HSE06 predicts that AgCuCdSiSe4 (No. 82) has a calculated smallest direct gap of 1.69 eV. HSE06 gives Gd2HfO5 (No. 62) a calculated smallest direct gap of 5.47 eV. HSE06 predicts that KAg23GdAl7F48 (No. 1) has a calculated smallest direct gap of 3.31 eV. HSE06 predicts that Sc2MoO6 (No. 136) has a calculated smallest direct gap of 3.08 eV and a calculated Eg^SOC of 3.06 eV. HSEsol predicts that Al3TeSeS (No. 2) has a calculated smallest direct gap of 2.34 eV, a calculated Eg^SOC of 1.96 eV, a ρ of 3.31 g/cm^3 and a signed distance to the hull of all other phases (positive above) of 40 meV per atom. HSE06 predicts that Mo7S13 (No. 31) has a calculated smallest direct gap of 0.49 eV. HSE06 gives Ho2SeS2 (No. 15) (remark: 4f levels left out) a calculated smallest direct gap of 3.36 eV and a calculated Eg^SOC of 3.01 eV. HSE06 predicts that RbKSi4O9 (No. 146) has a calculated smallest direct gap of 5.70 eV. HSE06 gives Be4N2S (Fd-3m) a calculated smallest direct gap of 4.66 eV. HSE06 gives CaMgSnS4 (No. 62) a calculated smallest direct gap of 3.43 eV. HSE06 predicts that La3O4Cl (No. 123) has a calculated smallest direct gap of 4.22 eV. When ScAlO3 (Pnma) is measured, the density is 4.28 g/cm³ (perovskite). PBE0 gives ScAlO3 perovskite (Pnma) a calculated smallest direct gap of 7.54 eV, a ρ of 4.31 g/cm^3 and a signed distance to the hull of all other phases (positive above) of 25 meV per atom. In the lab, Sr2CaMoO6 (P21/c) shows an optical gap of 2.7 eV (at room temperature, from the onset of optical absorption). HSE06 gives Sr2CaMoO6 (No. 14) a calculated smallest direct gap of 3.84 eV. Experimentally, Cu2O (Pn-3m) has a band gap of 2.0 eV (bulk). r²SCAN predicts that Cu2O (No. 141) has a calculated smallest direct gap of 0.64 eV. HSE06 gives LiHgZn3InS6 (C2) a calculated smallest direct gap of 2.60 eV and a calculated Eg^SOC of 2.58 eV. HSE06 predicts that GaSnTaO6 (No. 60) has a calculated smallest direct gap of 5.07 eV, a ρ of 7.80 g/cm^3 and a signed distance to the hull of all other phases (positive above) of 28 meV per atom. HSE06 gives Zr3Sn7O20 (P2/m) a calculated smallest direct gap of 3.31 eV, a calculated Eg^SOC of 3.32 eV, a ρ of 6.43 g/cm^3 and a signed distance to the hull of all other phases (positive above) of 21 meV per atom. HSE06 gives B5C2N5 (No. 8) a calculated smallest direct gap of 2.65 eV. HSE06 predicts that ZnTi2O4F2 (No. 5) has a calculated smallest direct gap of 4.96 eV. HSE06 gives BaAgScTe3 (No. 63) a calculated smallest direct gap of 1.38 eV and a calculated Eg^SOC of 0.79 eV. HSE06 gives SrCa2O3 (Immm) a calculated smallest direct gap of 5.16 eV and a calculated Eg^SOC of 5.05 eV. HSE06 gives ordered Ga0.5Al0.5Te (No. 8) a calculated smallest direct gap of 1.92 eV and a calculated Eg^SOC of 1.84 eV. r2SCANh gives Bi3Ge5PoO15(BO3) (P1) a calculated smallest direct gap of 4.54 eV and a ρ of 6.08 g/cm^3. r²SCAN predicts that Li4BiInO6 (No. 13) has a calculated smallest direct gap of 1.25 eV.